Computed values

| crystal | space group | case | theory | remark | result | experiment |
|---|---|---|---|---|---|---|
| CoGe (cobalt monogermanide) | P6/mmm | - | DFT-PBEsol | - | net magnetic moment 0.00 μB per atom | - |
| F1 Ge1 I4 Nb1 O1 | C2 | - | r²SCAN+D4 | - | density 4.89 g/cm³; energy above competing phases 118 meV/atom; states at Fermi level 0.04 per eV per atom | - |
| Co4 Hf1 Mn2 Sc1 | P4/mmm | - | DFT-PBEsol | - | phonon-limited resistivity at 300 K along the best direction 12.86 μΩ cm; mean spin polarisation of a current that phonons alone scatter -72 %; size of the mean spin polarisation of a current that phonons alone scatter 72 %; largest spin polarisation along any direction of a current that phonons alone scatter 72 % | - |
| In1 Ni4 Pa5 | P4/m | - | DFT-r2SCAN | - | bulk modulus 125 GPa | - |
| (111) Bi1 Cu1 Li2 surface | F-43m | - | DFT-r2SCAN | - | surface energy 0.51 J/m² | - |
| Ge1 Hf1 La1 Nb1 O16 Zr4 | P21 | - | DFT-r2SCAN | - | shear modulus 59 GPa; Young's modulus 161 GPa | - |
| MgC2 (magnesium dicarbide) | P42/mnm | (001) surface plane | DFT-r2SCAN | - | surface energy 0.40 J/m² | - |
| Al1 Cu3 Ge1 S5 | P1 | - | DFT-r2SCAN | - | volume 18.3 Å³ per atom | - |
| Ag1 Cu3 P8 | P21 | temperature: 300 | DFT-HSE06 | - | lattice thermal conductivity in its best direction at 300 K by the Boltzmann equation in HSE06 1.48 W/(m K); mean lattice thermal conductivity with one isotope of each element at 300 K by the Boltzmann equation in HSE06 1.09 W/(m K); share of the heat-carrying phonons' scattering that is by four-phonon collisions at 300 K by the Boltzmann equation in HSE06 16.0 %; free path beyond which half of the heat is carried at 300 K by the Boltzmann equation in HSE06 30.5 nm; lattice thermal conductivity along a at 300 K by the Boltzmann equation in HSE06 0.92 W/(m K); lattice thermal conductivity along b at 300 K by the Boltzmann equation in HSE06 1.11 W/(m K) | - |
| Al2 As4 Sn1 Zn1 | Pmn21 | - | DFT-r2SCAN | - | density 4.65 g/cm³; energy above competing phases 14 meV/atom; cohesive energy 3.34 eV/atom | - |
| CsGdS2 | P63/mmc | - | r²SCAN+rVV10 | - | net magnetic moment 0.00 μB per atom | - |
| (116) Be1 S3 Zn2 surface | P-4m2 | - | DFT-r2SCAN | - | ionization potential 6.39 eV | - |
| Pa2O5 (diprotactinium pentoxide) | R-3m | - | DFT-HSE06 | - | formation energy -3.76 eV per atom | - |
| WNiB | Cmcm | - | DFT-PBEsol | - | net magnetic moment 0.00 μB per atom | - |
| argutite (germanium(IV) oxide) | - | - | DFT-r2SCAN | - | volume 9.3 Å³ per atom | volume 9.26 Å³/atom (diffraction) |
| NiCu3Zn2 | P4/mmm | spin-orbit: if heavy | phonons alone in r²SCAN, at 300 K | - | phonon-limited resistivity at 300 K 3.46 μΩ cm; mean free path of electrons at 300 K in r2SCAN, with any correction for spin-orbit coupling 27.4 nm | - |
| Al1 Ba4 Nb1 O8 | Cmmm | - | DFT-HSE06 | - | calculated band gap 4.13 eV | - |
| Au2S | Pn-3m | - | DFT-HSE06 | - | calculated least direct gap 2.89 eV | - |
| (001) Ge1 Sn2 surface | P42/ncm | - | DFT-r2SCAN | - | ionization potential 4.70 eV | - |
| Al2 B2 O7 Sr1 | R32 | - | PBE0 | - | calculated band gap 7.15 eV | - |
| Hf2 S4 Zn1 | P-3m1 | - | r²SCAN, for the best-conducting or the mean polarisation | above a zero of ε1 at 1.87 eV that is too damped to count | energy of the lowest plasmon for the best-conducting or the mean polarisation 19.84 eV | - |
| B2 MgAg | - | - | DFT-r2SCAN | - | resistivity at 300 K 3.7 μΩ cm | resistivity 4.873 μΩ cm |
| TeO2 (tellurium(IV) oxide) | Pbca | - | HSE06+D3 | - | calculated least direct gap 3.42 eV; density 6.17 g/cm³; energy above competing phases 76 meV/atom | optical gap 3.7 eV (optical absorption), density 5.9 g/cm³ (tellurite, specific gravity of mineral) |
| (100) K3 N3 W1 surface | Cmcm | - | DFT-r2SCAN | - | surface energy 0.52 J/m² | - |
| CuB3SeS3 | C2/m | - | DFT-HSE06 | - | calculated band gap 2.29 eV | - |
| (010) ordered K0.5Li5.5BP3O8 surface | Imm2 | - | r²SCAN+rVV10 | - | surface energy 0.09 J/m² | - |
| Ni3B (trinickel boride) | Pnma | - | Meep, on r²SCAN | - | wire-grid extinction ratio at 193 nm 21.1 dB; wire-grid transmittance at 193 nm 28 % | - |
| Ga2 Li5 Mg5 | C2/m | - | DFT-r2SCAN | - | formation energy -0.14 eV per atom | - |
| NaCl-type caesium hydride | - | - | r²SCAN with independent particles and HSE06's gap, at long wavelengths | - | long-wave birefringence by independent particles 0.000; long-wave refractive index by independent particles 1.68 | refractive index 1.28 (at 589 nm) |
| Ge2 Rh3 | P-3m1 | - | DFT-PBEsol | - | calculated band gap 0.00 eV | - |
| Nb5C4N | C2/m | - | DFT-r2SCAN | - | volume 11.2 Å³ per atom | - |
| SiC (carborundum) | R-3 | - | DFT-r2SCAN | - | shear modulus 79 GPa; Young's modulus 200 GPa | SiC (phase not stated): shear modulus 200 GPa (ceramic); SiC (α, P63mc): Young's modulus 414 GPa (ceramic) |